Calculated properties

MnAlSi (P4/nmm); r2SCAN; net magnetic moment μ 0.71 μ_B/atom
Ba2CrNbSO5 (I4mm); LAK (remark: not the ground state); net magnetic moment μ 0.30 μ_B/atom
MnFeAl2 (P4/mmm); r2SCAN; net magnetic moment μ 0.70 μ_B/atom [observed: MnFeAl2 (alloy, Pm-3m): saturation moment per atom = 0.44 μB (2 K, SQUID)]
Ni6AgSb (P-6m2), in the unit cell of Ni6InSb; LDA; net magnetic moment μ 0.05 μ_B/atom
MnRh2 (C2/m); r2SCAN+rVV10 (remark: not the ground state); net magnetic moment μ 1.18 μ_B/atom
V2MnFe (Fm-3m); revTPSS; net magnetic moment μ 0.12 μ_B/atom
CuBrCl (P21/m); r2SCAN+D3(BJ) (remark: doubtful); net magnetic moment μ 0.33 μ_B/atom
LaCo2Ga2B (P4/mmm), [100], [001] shear strain component = +1.12%; PBEsol; net magnetic moment μ 0.23 μ_B/atom
NaBVO4 (I-4); r2SCAN; net magnetic moment μ 0.14 μ_B/atom
NiRhF6 (R-3); r2SCAN; net magnetic moment μ 0.38 μ_B/atom
CoMn (Pm-3m); SCAN+rVV10; net magnetic moment μ 2.06 μ_B/atom
VInF3 (Pm-3m), ε_biax = -2% in the (111) plane; r2SCAN; net magnetic moment μ 0.00 μ_B/atom
NbIrCo4 (F-43m); r2SCAN; net magnetic moment μ 1.25 μ_B/atom
Sr2MnO3 (Immm), uniaxial [010] strain of -0.5%; r2SCAN; net magnetic moment μ 0.58 μ_B/atom
AuRh (P-6m2); PBEsol; net magnetic moment μ 0.26 μ_B/atom
MgMnPt2 (Pmmm), at 1.5 GPa; r2SCAN; net magnetic moment μ 0.00 μ_B/atom